DFT results

With PET-OMAD-S (machine-learned potential), we obtain for VBiO4 (space group Cmmm, orthorhombic) a polycrystalline shear modulus in the Voigt-Reuss-Hill approximation of 69.24 GPa and an E_Hill of 181.2 GPa.

Calculations on SnCdCa (space group P-62m, hexagonal) with LDA yield a unit cell dimension a of 7.477 Å, a c of 4.570 Å, a volumetric mass density of 6.107 g/cm3 and an avg. NN distance rNN of 2.975 Å. When it is measured, a = 7.627, c = 4.7 Å (single crystal, powder XRD).

With vdW-DF-C09, we obtain for NiPtRuSi6 (space group P3m1, trigonal) a density of electronic states g(E) within roughly 0.2 eV on either side of the Fermi level of 0.260 states/eV per atom.

Calculations on Cu4Hf3Ge2 (space group P-62m, hexagonal) with PBE yield a density of electronic states g(E) within roughly 0.2 eV on either side of the Fermi level of 0.324 states/eV per atom.